Computed values

- hexagonal diamond (C), (10-10) surface plane, slab thickness 8.7 Å, H-passivated: DFT-PBEsol distance between the film's outermost nuclei other than H 7.173 Å, shortest distance between two atoms other than H 1.525 Å
- alpha-Ti (P63/mmc): MACE-MPA-0 (machine-learned potential) volume 17 Å³ per atom; vs measured: volume = 17.66 Å³/atom (diffraction)
- KI (Fm-3m), (001) surface, 7.0 Å film: DFT (LDA) electron affinity 1.9 eV; vs measured: KI (Fm-3m): electron affinity = 1.2 eV
- C1 Si5 (I-4m2, #119), neutral C vacancy defect, 54-atom simulation cell: DFT-r2SCAN mean outward shift of the defect site's first shell of neighbours 0.073 Å, largest shift of a host atom 0.259 Å